DFT results

We ran r²SCAN+D4 on HgLi2O2 (#139) (remark: without LO-TO splitting) and found that its maximum zone-center phonon frequency (no LO-TO splitting) is 667 cm⁻¹.
We ran r²SCAN on scheelite-type lutetium vanadate (remark: without LO-TO splitting) and found that its maximum zone-center phonon frequency (no LO-TO splitting) is 843 cm⁻¹. As measured, it has a highest zone-centre phonon of 830 cm⁻¹ (Raman).